{"formula": "InCu₅Sb", "sg": "P4/mmm", "xc": "PBEsol", "calculated VBM–CBM gap [eV]": 0.0}
{"formula": "Ni₂Pt₇", "sg": "P-31m", "case": "(11-20) plane strained biaxially by +1.6%", "xc": "HSE12s", "calculated VBM–CBM gap [eV]": 0.0}
{"formula": "SrGeNb₂O₈", "sg": "C2/m", "case": "(001) plane strained biaxially by -3%", "xc": "SOGGA11-X", "calculated VBM–CBM gap [eV]": 7.8}
{"formula": "TiZrSe₄Br₄", "sg": "C2", "xc": "HSE06+D3(BJ)", "calculated VBM–CBM gap [eV]": 1.7}
{"formula": "Cd₂Sr₂BaO₅", "sg": "C2/m", "xc": "r²SCAN", "calculated VBM–CBM gap [eV]": 2.3}
{"formula": "Al₂O₃", "sg": "R-3", "xc": "sX-LDA", "calculated VBM–CBM gap [eV]": 7.6, "experiment": "Al2O3 (hR10, R-3c): band gap 8.7 eV (ceramic, >99% purity)"}
{"formula": "Cu₂La₂Mg₂Si₃Ge", "sg": "C2", "xc": "HSE06", "calculated VBM–CBM gap [eV]": 0.0}
{"formula": "MgHgZn2Se4", "sg": "R3m", "case": "on the lattice of MgHgZn2S4", "xc": "r²SCAN0+SOC", "calculated VBM–CBM gap [eV]": 2.5}
{"formula": "AgTaCl6", "sg": "R-3", "case": "at 1.5 GPa", "xc": "HSE06", "calculated VBM–CBM gap [eV]": 3.2}
{"formula": "AgP3O6", "sg": "P2/m", "xc": "HSE06", "calculated VBM–CBM gap [eV]": 2.1}
{"formula": "rhombohedral KNbO3", "sg": "R3m", "xc": "r²SCAN+D3(BJ)-ATM", "calculated VBM–CBM gap [eV]": 2.7}
{"formula": "Al₃In₂As₂Sb₃", "sg": "Imm2", "xc": "LDA", "calculated VBM–CBM gap [eV]": 0.4}
{"formula": "LiCu₄I₅", "sg": "R-3m", "xc": "HSE06", "calculated VBM–CBM gap [eV]": 1.5}
{"formula": "Al₅Ga₂P₄Sb₃", "sg": "R3m", "case": "(11-20) plane strained biaxially by +3%", "xc": "HSE06", "calculated VBM–CBM gap [eV]": 0.2}
{"formula": "Ti₆Zr₃CN₂", "sg": "C2/m", "xc": "HISS", "calculated VBM–CBM gap [eV]": 0.0}
{"formula": "Ga₅InAs₆", "sg": "P31m", "xc": "HSE06", "calculated VBM–CBM gap [eV]": 1.1}
{"formula": "Cs2LiInCl6", "sg": "P-3m1", "case": "+1.5% uniaxial strain along [1-100], other dimensions held", "xc": "r²SCAN", "calculated VBM–CBM gap [eV]": 4.2}
{"formula": "C₂SiGe₃", "sg": "Imm2", "xc": "SOGGA11", "calculated VBM–CBM gap [eV]": 0.0}
{"formula": "AgCNS", "sg": "Pnnm", "case": "(001) plane strained biaxially by +0.75%", "xc": "PBEsol", "calculated VBM–CBM gap [eV]": 2.1, "experiment": "AgCNS (C2/c): band gap 3.4 eV (powder, nanostructure, diffuse reflectance)"}
{"formula": "TaWSi₂C₄", "sg": "P3m1", "xc": "r²SCAN", "calculated VBM–CBM gap [eV]": 0.0}
{"formula": "BiBa₄AsO₈", "sg": "Cmmm", "case": "uniaxially strained by +1.5% along [100], zero transverse strain", "xc": "HSE06", "calculated VBM–CBM gap [eV]": 2.6}
{"formula": "Sn₈CuCo", "sg": "C222", "case": "with the lattice vectors of CuPtSn₈", "xc": "r²SCAN", "calculated VBM–CBM gap [eV]": 0.0}
{"formula": "Zr₂SiGeO₈", "sg": "I-4m2", "case": "(110) plane strained biaxially by -1%", "xc": "GW (G0W0@HSE06)", "calculated VBM–CBM gap [eV]": 7.3}
{"formula": "PtCaGeSi₂", "sg": "I4mm", "case": "with the lattice vectors of CaNiGeSi₂", "xc": "r²SCAN", "calculated VBM–CBM gap [eV]": 0.0}